First-principles data

DFT-PBEsol predicts that wurtzite GaN with Mg on 8.33% of the cation sites and Zr on 8.33% of the cation sites ((0001) film at -2% biaxial strain, one quasi-random Ga40Mg4Zr4N48 cell) (remark: not checked against measurements) has a lattice parameter a of 3.172 Å and a lattice parameter c of 5.271 Å.
DFT-r2SCAN predicts that Lu3Ir2Ge3 [Cmcm] (axes a < b < c) has a lattice parameter a of 4.253 Å, a length of lattice vector b of 10.222 Å and a c of 14.015 Å. In the lab, it shows a = 4.265, b = 10.191, c = 13.989 Å (diffraction, on the paper's own axes).
r2SCAN+rVV10 gives polar orthorhombic (Pca21) ZrO2 with Y on 3.12% of the cation sites and V on 3.12% of the cation sites (stress-free, one quasi-random Zr30YVO64 cell) (remark: not checked against measurements) a lattice parameter a of 5.293 Å, a unit-cell dimension along the b axis of 5.062 Å and a lattice parameter c of 5.088 Å.
DFT (LDA) predicts that wurtzite AlN with Sc on 33.3% of the cation sites (stress-free, one quasi-random Al32Sc16N48 cell) has a lattice parameter a of 3.246 Å and a lattice parameter c of 4.920 Å.
DFT (LDA) gives layered hexagonal (held flat) Al0.75Sc0.25N with Ga on 16.7% of the cation sites (clamped to the wurtzite phase's (0001) plane at +1% biaxial strain, one quasi-random Al28Sc12Ga8N48 cell) (remark: not checked against measurements) a lattice parameter a of 3.239 Å and a lattice parameter c of 4.446 Å.
r2SCAN+rVV10 predicts that perovskite SrTiO3 with 1 Ba for Sr in 4 formula units ((001) film clamped to the lattice of SrVO3, space group Cmm2, pseudocubic axes a ≤ b) (remark: not checked against measurements; for one orientation of the dopants) has a lattice parameter a of 3.818 Å, a length of lattice vector b of 3.818 Å, a c of 4.061 Å, a Vf.u. of 59.21 Å^3 and a mean metal–anion–metal bridging angle between octahedra of 171.6 degrees.
r2SCAN+rVV10 predicts that wurtzite Al0.75Sc0.25N with Lu on 12.5% of the cation sites (stress-free, one quasi-random Al30Sc12Lu6N48 cell) (remark: not checked against measurements) has a lattice parameter a of 3.308 Å and a lattice parameter c of 5.005 Å.
DFT-r2SCAN gives GaN, layered hexagonal, buckling suppressed by constraint, cation-site dopants Ca (8.33%) and Hf (8.33%) (fully relaxed Ga₄₀Ca₄Hf₄N₄₈ supercell, one special quasi-random structure) (remark: not checked against measurements) a lattice parameter a of 3.402 Å and a lattice parameter c of 4.702 Å.